According to PET-OMat-S+D3(BJ) (machine-learned potential), trigonal ZrSn2S4Se2 in P3m1, No. 156 (at 4 GPa) (remark: without LO-TO splitting) has a highest Γ-point phonon frequency of 359 cm-1.
At the r²SCAN+D3(BJ) level, monoclinic BaBi2O4 in C2/m, No. 12 shows a volume of 19.1 Å³/atom.
According to BEEF-vdW, tetragonal Ir3Ga2Al in P4/mmm, No. 123 (remark: without LO-TO splitting) has a highest Γ-point phonon frequency of 363 cm-1.
According to r2SCAN, tetragonal LaSc2InN4 in I4/mmm, No. 139 has a theoretical minimum direct energy gap of 0.420 eV.
At the PET-MAD-S 1.6+D3(BJ) (machine-learned potential) level, monoclinic Zr2PbGeS6Se2 in Cm, No. 8 shows a frequency of the lowest Γ-point optical mode (negative values denote imaginary frequencies) of 31.72 cm-1.
At the PET-OMat-S (machine-learned potential) level, Na2PbSnCl6 in R3 shows a formation energy per atom of -1.55 eV per atom.
According to r2SCAN, hexagonal Mn3Ge in P63/mmc has a volume of 14.1 Å³/atom.
According to HISS, Sc2HgIn in Fm-3m has a DOS near EF (about ±0.2 eV) of 0.522 states/eV per atom and an avg. Fermi velocity vF of 5.164 10⁵ m/s.
According to PBEsol, tetragonal Zr5GeTa2C2 in I4/mmm, No. 139 has a formation energy per atom of -0.03 eV per atom.
According to rev-vdW-DF2, rhombohedral AlTe in R-3m, No. 166 (-1.5% isotropic strain within the (0001) plane) has an E_strained − E_unstrained of 3.701 meV per atom and a ⟨σ∥⟩ (tension positive) of -1.288 GPa.
At the rev-vdW-DF2 level, monoclinic AsP5 in Cm, No. 8 (remark: without LO-TO splitting) shows a highest Γ-point phonon frequency of 453 cm-1.
At the PBEsol+SOC level, SrCrF6 in R-3m shows a magnetic moment per atom of 0.25 μB per atom.
According to LDA, triclinic TiTeSe2S2 in P-1, No. 2 (+2.4% isotropic strain within the (100) plane) has a volume of 22.9 Å³/atom.
According to r2SCAN, L12 Ni3Al (ε = +2% along [001], all other strain components zero) has a frequency of the lowest Γ-point optical mode (negative values denote imaginary frequencies) of 208.9 cm-1.
According to r2SCAN, Fe4HfSi3 in P4/mmm has a volume of 11.4 Å³/atom.
According to PET-OMAD-S (machine-learned potential), Ba3PbSbSe2Br in Immm (remark: doubtful: the cell and its end members may not have kept one structure) has a formation energy referenced to the I4/mmm phases of Ba4SbSe2Br and Pb4SbSe2Br of 0.184 meV per atom.
At the mBEEF level, Sn4Se7S in R3m shows a formation energy per atom of -0.33 eV per atom.
At the vdW-DF3-opt1 level, tetragonal ordered LaSc0.5In0.5N2 in P4/mmm, No. 123 shows a volume of 15.6 Å³/atom.
When BaAl2B2O7 (R32) is measured, the optical gap is 6.19 eV. At the DD-PBE0 level, BaAl2B2O7 in R32 shows a theoretical band gap Eg of 5.96 eV.
At the r2SCAN level, tetragonal Be4CdTe5 in I-4m2, No. 119 shows a volume of 24.9 Å³/atom.
According to HSE06, tetragonal EuLa2Ga3 in P4/mmm, No. 123 has a volume of 27.2 Å³/atom.
At the PBEsol level, tetragonal CaNiAgSi2 in I-4m2, No. 119 shows a K0 of 105 GPa.
According to r2SCAN, tetragonal PbGe3 in I-42d, No. 122 has a volume of 27.0 Å³/atom.
At the vdW-DF-cx level, Ga4Al2NSb5 in P3m1 shows a DOS near EF (about ±0.4 eV) of 0.147 states/eV per atom.